Computed values

Sr$_2$Ga$_3$Al$_5$ (space group P2, No. 3) (-1.2% strain applied along the [001] axis) was studied in PET-MAD-S 1.6 (machine-learned potential), where its volume per atom equals 21.4 Å³ per atom.
Within MACE-MPA-0 (machine-learned potential), ε-FeSi is found to have a volume per atom of 10.7 Å³ per atom.
Within DFT-PBE, KLaTi$_2$O$_6$ (space group Amm2, No. 38) is found to have a volume per atom of 12.3 Å³ per atom.
Within DFT-r2SCAN, LuNbO$_4$ (space group P-4m2, No. 115) (P = 2.5 GPa) is found to have a volume per atom of 11.1 Å³ per atom.
NiHg (space group Pm-3m, No. 221) was studied in DFT-PBEsol, where its volume per atom equals 14.8 Å³ per atom. In experiments on NiHg (P4/mmm), the volume is 13.98 Å³/atom (diffraction).
Within DFT (LDA), Cd$_4$HgS$_5$ (space group I-4m2, No. 119) is found to have a volume per atom of 24.2 Å³ per atom.
Within rVV10, TaSi$_3$C$_2$Ge$_2$ (space group P3m1, No. 156) is found to have a volume per atom of 15.7 Å³ per atom.
Zn$_2$SSe (space group P3m1, No. 156) was studied in DFT (LDA), where its volume per atom equals 20.6 Å³ per atom.
cubic double perovskite Ba$_2$BiTaO$_6$ was studied in SevenNet-l3i5 (machine-learned potential), where its volume per atom equals 16.4 Å³ per atom.
Within DFT-r2SCAN, Mg$_2$STe (space group P3m1, No. 156) is found to have a volume per atom of 27.8 Å³ per atom.
Within DFT-PBEsol, CdHgZnTe$_3$ (space group Cm, No. 8) is found to have a volume per atom of 32.1 Å³ per atom.
Within PET-OMAD-S (machine-learned potential), PdNiGe$_2$ (space group P2$_1$/m, No. 11) ((001)-plane biaxial strain: +3%) is found to have a volume per atom of 14.8 Å³ per atom.
W$_2$Mo$_2$S$_5$Se$_3$ (space group P3m1, No. 156) ((0001)-plane biaxial strain: -3%) was studied in GFN1-xTB (tight binding) (remark: doubtful: it relaxed to a cell whose proportions differ from the given one's by over 8%), where its volume per atom equals 17.0 Å³ per atom.
Cu2InAlTe4 (space group I-4) (-2.4% uniaxial strain along [110]) was studied in PET-OMAD-S (machine-learned potential), where its volume per atom equals 28.1 Å³ per atom.
CdHgS$_2$ (space group P3m1, No. 156) (P3m1 configuration, 17% heteroatomic pairs) was studied in PET-MAD-S 1.6+D3(BJ) (machine-learned potential), where its volume per atom equals 25.4 Å³ per atom.
Within vdW-DF-cx, Ta2MoS8 (space group Cmmm) is found to have a volume per atom of 25.1 Å³ per atom.
Within DFT-PBEsol, rock-salt HoAs (remark: not the ground state) is found to have a volume per atom of 23.5 Å³ per atom. Experimentally, it has a volume of 24.00 Å³/atom (diffraction).
Ba2TiZrO6 (space group P4/mmm) (at 6 GPa) was studied in DFT-PBEsol, where its volume per atom equals 13.3 Å³ per atom.
In$_2$TeSe (space group R3m, No. 160) was studied in PBE+D3(BJ), where its volume per atom equals 32.1 Å³ per atom.
Within DFT-PBEsol, Au$_2$CuInSn$_4$ (space group P2/m, No. 10) (+0.75% strain applied along the [100] axis) is found to have a volume per atom of 23.0 Å³ per atom.
Within DFT-PBEsol, rutile HfO$_2$ (space group P4$_2$/mnm, No. 136) is found to have a volume per atom of 12.6 Å³ per atom. Experiment gives HfO2 (P21/c) a volume of 11.53 Å³/atom (diffraction).
HfZr$_4$O$_{10}$ (space group R-3m, No. 166) was studied in DFT-PBE, where its volume per atom equals 11.1 Å³ per atom.
Within PBE+D3(BJ), layered hexagonal AlN (space group P6$_3$/mmc, No. 194) (initial space group P63/mmc) is found to have a volume per atom of 9.7 Å³ per atom. In experiments on AlN (P63mc), the volume is 10.43 Å³/atom (diffraction).
Within DFT-PBEsol, LaSn2NbO6 (space group P4/mmm) is found to have a volume per atom of 16.1 Å³ per atom.
WRe$_3$ (space group Pmma, No. 51) was studied in PET-OMAD-S (machine-learned potential), where its volume per atom equals 15.0 Å³ per atom.
Cu$_2$CdSnO$_4$ (space group P-3m1, No. 164) (P = 16 GPa) was studied in DFT-PBEsol, where its volume per atom equals 12.7 Å³ per atom.
NbMoSe3S (space group P3m1) (+1.5% biaxial strain in the (0001) plane) was studied in PBE+D3(BJ), where its volume per atom equals 20.3 Å³ per atom.
Pb3Ta3C4Ge2 (space group P3m1) was studied in rev-vdW-DF2, where its volume per atom equals 19.7 Å³ per atom.
MgZnSe$_2$ (space group R-3m, No. 166) (P = 0.5 GPa) was studied in DFT (LDA), where its volume per atom equals 18.5 Å³ per atom.
CaF2-type CoSi$_2$ (P = 15 GPa) was studied in GFN1-xTB (tight binding), where its volume per atom equals 12.7 Å³ per atom. Experimentally, CoSi2 (Fm-3m) at ambient pressure has a volume of 12.87 Å³/atom (diffraction).
Within DFT-PBEsol, Fe$_2$CoNi (space group P-6m2, No. 187) is found to have a volume per atom of 10.6 Å³ per atom.
hcp Ta (space group P6$_3$/mmc, No. 194) was studied in DFT (LDA), where its volume per atom equals 17.8 Å³ per atom. In experiments on Ta (P-421m), the volume is 18.44 Å³/atom (295 K, diffraction).